Crystal, Symmetry, Case, Method, Remark, Result, expt.
Ba2Au5As3, P-4m2, -, PET-OMat-S (machine-learned potential), -, mean atomic volume 24.8 Å³ per atom, -
(10-10) Hf2Co3Al surface, P63/mmc, 8.7 Å film, DFT-PBEsol, -, work function φ 3.95 eV, -
CaZn7O8, P3m1, "Hg substituting for Zn (site 3 of 3), 14.3% Hg", hybrid DFT (HSE06), -, calculated widest gap in the density of states around E_F 1.821 eV; calculated energy gap between occupied and unoccupied states 1.821 eV, -
Zr2AgIn, P4/mmm, "neutral Zr vacancy, 32-atom cell", DFT-PBEsol, -, electronic DOS in a window of about ±0.4 eV centered on the Fermi energy 0.825 states/eV per atom, -
ZrNiBi, Cmcm, "sheet, 1 layer", HSE06+D3(BJ), -, electronic DOS in a window of about ±0.2 eV centered on the Fermi energy 0.412 states/eV per atom, -
(001) Y3Ag8 surface, C2/m, 10.9 Å film, DFT (r2SCAN), -, electronic DOS in a window of about ±0.2 eV centered on the Fermi energy 0.510 states/eV per atom, -
Fe6IrGa, R-3m, -, PBEsol+DMFT, -, long-time d-shell moment in the paramagnet (maximum over sites) 2.220 μB; largest unscreened (instantaneous) d-shell local moment 2.577 μB, -
zircon ScVO4, -, -, HISS, -, calculated band gap 4.98 eV, "optical gap 3.49 eV (77 K, lowest band of the luminescence excitation spectrum)"
(10-10) CaAg4ZnGa2 surface, R-3m, 5.1 Å film, hybrid DFT (HSE06), doubtful: it includes the strain energy of another functional's geometry, surface energy σ 0.62 J m-2, -
(010) MnFe4 surface, Fmmm, 5.9 Å film, DFT-PBEsol, doubtful, mean NN distance 2.395 Å; z_max − z_min of the slab's atomic positions 3.971 Å; min. internuclear distance 2.359 Å, -
TiSnTe4, I-4, "Se-for-Te substitution, 1 in 32", hybrid DFT (HSE06), -, calculated widest gap in the density of states around E_F 0.599 eV; calculated energy gap between occupied and unoccupied states 0.599 eV, -
TaP, I41md, -, DFT-PBEsol, -, mean atomic volume 15.4 Å³ per atom, -
Ir4Cu3O12, Im-3, "Au-for-Cu substitution, 1 in 6", optB88-vdW, -, electronic DOS in a window of about ±0.4 eV centered on the Fermi energy 0.737 states/eV per atom, -
(010) CoNiAs surface, Pnma, 7.0 Å film, DFT (LDA), doubtful: it includes the strain energy of another functional's geometry, surface energy σ 2.07 J m-2, -
Mg2SnGeN4, Pc, -, WC, doubtful: it includes the strain energy of another functional's geometry, ΔE_f -0.55 eV atom⁻¹, -
NiSi2, Fm-3m, "Pb substituting for Ni, 1 in 16", BEEF-vdW, -, electronic DOS in a window of about ±0.4 eV centered on the Fermi energy 0.376 states/eV per atom, -